According to SOGGA, CuBa2 [P-3m1, #164] has a formation energy from the elements of 0.13 eV atom⁻¹.
At the revTPSS level, ZnSc3C [P63/m, #176] (on the lattice of Sc3ZnO) shows an electronic density of states near the Fermi level (within about 0.2 eV) of 0.671 states/eV per atom.
According to r²SCAN, AuPd3Ca2 [R-3m, #166] has a cell volume per atom of 19.4 Å³/atom.
At the HSE level, Cu5Ag [P4/mmm, #123] (at 10 GPa) shows a lowest q = 0 optical phonon frequency ν_opt (minus sign if imaginary) of 83.88 1/cm.
According to r²SCAN, Heusler Ru2VSi (at 10 GPa) (remark: not the ground state) has an electronic density of states near the Fermi level (within about 0.2 eV) of 0.525 states/eV per atom, a ⟨v_F⟩ of 2.247 10⁵ m/s, a spin polarization near the Fermi level of 98.28 % and a largest single-site spin moment (m_max) of 1.009 Bohr magnetons.
At the MS0 level, GaIr2Hf [I4/mmm, #139] shows an electronic density of states near the Fermi level (within about 0.2 eV) of 0.217 states/eV per atom and a ⟨v_F⟩ of 8.995 10⁵ m/s.
According to r²SCAN+SOC, CuMgKSe2 [P2/c, #13] (at 4 GPa) has a cell volume per atom of 22.9 Å³/atom.
At the r²SCAN level, ordered PbGe0.25Sn0.75 [Cmm2, #35] (+1.2% uniaxial strain along [001]) shows a lowest q = 0 optical phonon frequency ν_opt (minus sign if imaginary) of 13.75 1/cm.
According to GGA-PBEsol, Ti2Nb2CN [Pm, #6] (remark: doubtful: it relaxed to a cell whose proportions differ from the given one's by over 8%) has a calculated bandgap of 0.00 eV.
According to PET-OMat-S (machine-learned potential), Ga5PAsSb3 [R3m, #160] (on the lattice of In5PAsSb3) (remark: without LO-TO splitting) has an ω_max(Γ) of 260 1/cm.
At the LDA level, AlAu5In [P4/mmm, #123] (remark: doubtful: it includes the strain energy of another functional's geometry) shows a formation energy from the elements of -0.21 eV atom⁻¹.
According to r²SCAN, Cu2BaGeSe4 [I222, #23] (-0.75% biaxial strain in the (001) plane) has a longest Ge–neighbour distance in the first coordination sphere of 2.376 Å and a lattice strain Δd/d_0 of the (001) planes of 0.668 %.
According to r²SCAN, AlPS4 (aluminum thiophosphate) [I-4, #82] (-2% biaxial strain in the (001) plane) has a cell volume per atom of 22.3 Å³/atom. When unstrained AlPS4 (P222) is measured, the volume is 23.99 Å³/atom (diffraction).
At the r²SCAN level, ZrTe4 [P4/mcc, #124] shows a formation energy from the elements of -0.66 eV atom⁻¹.
According to GGA-PBEsol, Sc3LuS4F4 [I4mm, #107] (+2.25% biaxial strain in the (110) plane, other dimensions held) (remark: without LO-TO splitting) has an ω_max(Γ) of 404 1/cm.
According to r²SCAN+SOC, Nb2VSi2 [P4/mbm] has an electronic density of states near the Fermi level (within about 0.2 eV) of 0.673 states/eV per atom.
At the GGA-PBEsol level, PbGe2Te3 [Cm, #8] (-2% biaxial strain in the (001) plane) (remark: without LO-TO splitting) shows an ω_max(Γ) of 144 1/cm.
According to optB88-vdW, TiAg [P-6m2, #187] has a cell volume per atom of 17.3 Å³/atom. Experimentally, TiAg (P4/mmm) has a volume of 17.17 Å³/atom (diffraction).
According to GGA-PBEsol, Zn6SSe2Te3 [P3m1, #156] (remark: without LO-TO splitting) has an ω_max(Γ) of 309 1/cm.
According to GGA-PBEsol, Cd4SbAsBr2 [I-4, #82] has an elastic constant C13 of 28.19 GPa, an elastic constant C33 of 47.10 GPa, an elastic constant C44 of 12.01 GPa and a VRH Poisson's ratio of 0.380.
According to MS1, Ba2MgS2Cl2 [I4/mmm] has a formation energy from the elements of -2.23 eV atom⁻¹.
According to SG4, Ti2NbC2 [R-3m, #166] has a formation energy from the elements of -0.75 eV atom⁻¹.
At the GGA-PBEsol level, ZnNiY2 [P4/mmm, #123] (remark: without LO-TO splitting) shows an ω_max(Γ) of 178 1/cm.
At the r²SCAN level, cubic cesium silver bismuth chloride (-1.6% biaxial strain in the (001) plane) shows an ε_s of 10.8.